Computed values

* MgIn<sub>2</sub>Te<sub>4</sub> (space group P-42m): rev-vdW-DF2 magnetization M 0.00 μ_B/atom
* Ti<sub>3</sub>Rh<sub>4</sub> (space group R-3): r2SCAN formation energy -0.81 eV atom⁻¹
* Cs2LiYF6 (space group Fm-3m): HSE06 (remark: without LO-TO splitting) top zone-centre optical mode 446 cm⁻¹
* ThAu<sub>2</sub>Si<sub>2</sub> (space group I4/mmm): r2SCAN electrical resistivity at 300 K 30.4 μΩ-cm
* BaHI (space group P4/nmm): PBEsol cell volume per atom 27.4 Å3/atom [experimental value: volume = 28.73 Å³/atom (diffraction)]
* Bi2MgHfO6 (space group P21/c): r2SCAN calculated minimum direct band gap 3.52 eV
* Rb<sub>4</sub>CdP<sub>2</sub> (space group R-3m): r2SCAN+rVV10 formation energy -0.43 eV atom⁻¹
* Tl<sub>2</sub>Pd<sub>5</sub>Se<sub>6</sub> (space group R-3m): PBEsol calculated density 8.38 g/cm³, density of states at the Fermi energy 0.25 per eV per atom
* Sb(SO4)Cl (space group Cc): r2SCAN magnetization M 0.00 μ_B/atom
* KMgHF<sub>2</sub> (space group Pmma): r2SCAN+rVV10 formation energy -2.53 eV atom⁻¹
* TaVO<sub>5</sub> (space group Cmcm): HSE06 calculated minimum direct band gap 3.74 eV, calculated band gap including spin-orbit coupling 3.66 eV
* aphthitalite (K<sub>3</sub>Na(SO<sub>4</sub>)<sub>2</sub>): r2SCAN (remark: without LO-TO splitting) top zone-centre optical mode 1208 cm⁻¹
* Cs<sub>2</sub>Se (space group Pnma): r2SCAN formation energy -1.28 eV atom⁻¹
* TaTe<sub>2</sub> (space group R3m): r2SCAN+rVV10 magnetization M 0.00 μ_B/atom
* KVWO<sub>6</sub> (space group P4<sub>1</sub>): r2SCAN, of the electrons alone, at long wavelengths refractive index 2.117, refractive index anisotropy (Δn) 0.201
* La<sub>3</sub>Co (space group P-6m2): r2SCAN+rVV10 formation energy 0.19 eV atom⁻¹
* Mg2VN3 (space group Cmc21): r2SCAN calculated density 3.27 g/cm³, formation energy ΔE<sub>cp</sub> relative to the most competing phases -120 meV per atom, crystal binding energy relative to isolated atoms 4.90 eV atom⁻¹
* AgOsO3 (space group Fd-3m), wavelength: 555, thickness: 200: PBEsol, from the optical spectrum plasma frequency ω<sub>p</sub> of the free electrons 2.87 eV
* LiYSe<sub>2</sub> (space group R-3m): HSE06 calculated minimum direct band gap 3.62 eV
* CsLaW<sub>2</sub>O<sub>8</sub> (space group P-3m1): r2SCAN (remark: without LO-TO splitting) top zone-centre optical mode 986 cm⁻¹
* BiB<sub>3</sub>S<sub>6</sub> (space group P2<sub>1</sub>/c): HSE06 calculated band-gap energy 2.99 eV
* KTlCl<sub>2</sub> (space group P4/mmm): r2SCAN+rVV10 magnetization M 0.00 μ_B/atom
* CaZnSi (space group P6<sub>3</sub>/mmc): r2SCAN α<sub>sol</sub> (flat surface) 50 %, Q<sub>LSP</sub> (−ε′/ε″) at 532 nm 0.06, R at 532 nm 57 %, visible light transmittance of a film 10 nm thick 18 %, reflectance contrast between polarisations at 532 nm 12 points, ratio of the two largest principal plasma energies (smaller/larger) 1
* Li<sub>2</sub>Si<sub>5</sub>O<sub>11</sub> (space group Aem2): r2SCAN+rVV10 formation energy -2.94 eV atom⁻¹
* Bi<sub>2</sub>Te (space group P-3m1), wavelength: 250, thickness: 10: r2SCAN α<sub>sol</sub> (flat surface) 27 %, visible light transmittance of a film 10 nm thick 9 %, width of the hyperbolic energy window 0.00 eV, reflectance contrast between polarisations at 250 nm 10 points
* MgTeCl6 (space group R-3): r2SCAN+rVV10 calculated density 2.86 g/cm³, formation energy ΔE<sub>cp</sub> relative to the most competing phases 3 meV per atom, crystal binding energy relative to isolated atoms 2.86 eV atom⁻¹
* HgWO4 (space group C2/c): G0W0 with spin-orbit coupling calculated band-gap energy 4.10 eV
* PmInSe<sub>2</sub> (space group R-3m): r2SCAN (remark: 4f moments left out) magnetization M 0.00 μ_B/atom
* KAuS (space group Pmma): HSE06 calculated minimum direct band gap 2.06 eV
* Mg2AsBr (space group I-42d, no. 122): the Wannier-Mott model (on r2SCAN's masses and permittivity) exciton Bohr radius (Wannier-Mott model) 15.4 angstrom, Wannier-Mott exciton binding energy 0.097 eV
* δ3-MoN: r2SCAN α<sub>sol</sub> (flat surface) 39 %, visible light transmittance of a film 200 nm thick 0.0 %, ratio of the two largest principal plasma energies (smaller/larger) 0.94, R at 555 nm 52 %, Q<sub>LSP</sub> (−ε′/ε″) at 555 nm 0.00, reflectance contrast between polarisations at 555 nm 6 points
* ilmenite-type MgGeO<sub>3</sub>: HSE06 formation energy -2.20 eV atom⁻¹ [experimental value: MgGeO3 (phase not stated): formation enthalpy = -1208.3 kJ/mol, or -2.5046 eV/atom (298 K)]